Calculated properties

Formula & Symmetry & Case & experiment & Theory & Remark & Result \\
\hline
MnCoNi2 & Pmmm & -4.5% uniaxial strain along [001], other dimensions held & - & DFT (PBE) & doubtful & ΔE vs. the undeformed cell 26.53 meV per atom \\
delafossite AgTaN2 & R-3m & +0.5% biaxial strain in the (11-20) plane & - & DFT (r2SCAN) & - & harmonic mean of the directional hole effective masses 0.350 mₑ; ΔE vs. the undeformed cell 0.810 meV per atom; mean in-plane stress σ$_{∥}$ (positive = tensile) 2.174 GPa \\
BiSbSTe$_{2}$ & R3m & biaxially strained by -2.4% in the (0001) plane & - & PBE+D3(BJ) & - & harmonic mean of the directional hole effective masses 0.208 mₑ; ΔE vs. the undeformed cell 8.496 meV per atom; mean in-plane stress σ$_{∥}$ (positive = tensile) -1.985 GPa \\
tin lead silicide (Sn$_{2}$Pb$_{5}$Si) & P3m1 & - & - & rSCAN & - & electronic DOS in a window of about ±0.2 eV centered on the Fermi energy 0.253 states/eV per atom \\
lead tin sulfide (PbSnS$_{2}$) & P4mm & - & - & rev-vdW-DF2 & doubtful & average volume per atom 25.5 Å³/atom \\
Ag2AlGaSe4 & I-4 & - & - & MS2 & - & ΔH$_{f}$ -0.51 eV atom⁻¹ \\
Sn$_{2}$Ge$_{3}$SiN$_{8}$ & Pm & biaxially strained by +1% in the (001) plane & - & PBE0@PBE & - & calculated energy band gap 3.10 eV \\
lutetium gallium oxide (LuGaO$_{3}$) & C2/m & - & - & DFT (PBE) & - & ΔH$_{f}$ -2.67 eV atom⁻¹ \\
SnAl2 & Immm & - & - & DFT (PBE) & - & average volume per atom 20.8 Å³/atom \\
tungsten molybdenum telluride (WMoTe$_{4}$) & P$\bar{3}$m1 & - & - & rev-vdW-DF2 & - & a-axis lattice constant 3.549 angstrom; c 28.21 angstrom; theoretical density 8.528 g cm⁻³; average nearest-neighbor distance ⟨d$_{NN}$⟩ 2.741 angstrom \\
ScSbS$_{3}$ & - & 2D form & - & hybrid DFT (HSE06) & - & calculated energy band gap 1.88 eV \\
titanium dioxide(B) & C2/m & uniaxially strained by +1% along [010] & unstrained TiO2 (anatase, I41/amd): hole mass 0.8 m_e (298 K) & GFN1-xTB (tight binding) & doubtful & harmonic mean of the directional hole effective masses 3.119 mₑ \\
ferroelectric orthorhombic zirconia & - & - & ZrO2 (phase not stated): band gap 5.8 eV (indirect) & HSEsol & - & calculated energy band gap 5.45 eV \\
indium monosulfide & - & 2D form, +3% in-plane biaxial strain & - & DFT (PBEsol) & - & ΔE vs. the undeformed cell 13.42 meV per atom; mean in-plane stress (σ$_{xx}$ + σ$_{yy}$)/2 (negative in compression) 2.151 N/m \\
magnesium phosphide & Pn$\bar{3}$m & - & volume 20.75 Å³/atom (diffraction) & PW91 & - & average volume per atom 22.5 Å³/atom \\
Mg4H7F & Amm2 & - & - & DFT (PBEsol) & - & calculated smallest direct gap 4.564 eV \\
Ge$_{2}$SSe$_{3}$ & C2 & uniaxially strained by +0.8% along [001] & - & PET-MAD-S 1.6 (machine-learned potential) & without LO-TO splitting & highest phonon wavenumber at q = 0 (without LO–TO splitting) 357 cm-1 \\
Ga$_{4}$Sb$_{3}$P & P$\bar{4}$3m & - & - & DFT (PBEsol) & - & average volume per atom 26.2 Å³/atom \\
Si$_{3}$C$_{5}$ & P$\bar{4}$3m & -2.25% (001) biaxial strain, out-of-plane dimension fixed & - & DFT (PBE) & - & ΔE vs. the undeformed cell 18.14 meV per atom; mean in-plane stress σ$_{∥}$ (positive = tensile) -14.45 GPa \\
CoAgCu$_{2}$ intermetallic & Pmm2 & uniaxially strained by +0.8% along [001] & - & EAM (force field) & - & average volume per atom 13.3 Å³/atom \\
nickel disilicide & Fm$\bar{3}$m & uniaxially strained by +1.2% along [001] & unstrained NiSi2 (C1, Fm-3m): density 4.859 g/cm³ (X-ray) & DFT (PBE) & - & theoretical density 4.721 g cm⁻³; average nearest-neighbor distance ⟨d$_{NN}$⟩ 2.359 angstrom; minimum distance from Ni to its nearest neighbors 2.359 angstrom; longest center-to-vertex distance in the Ni coordination polyhedron 2.359 angstrom; average lateral strain -0.498 % \\
LuSiGeNbO$_{8}$ & I$\bar{4}$m2 & - & - & HSE06+D3(BJ)-ATM & - & calculated smallest direct gap 4.617 eV \\
wurtzite CdSe & P63mc & - & volume 28.05 Å³/atom (diffraction) & Stillinger-Weber (force field) & - & average volume per atom 27.7 Å³/atom \\
W$_{2}$Mo$_{2}$Se$_{3}$Te$_{5}$ & Pm & uniaxially strained by +1% along [010] & - & rev-vdW-DF2 & - & average volume per atom 24.8 Å³/atom \\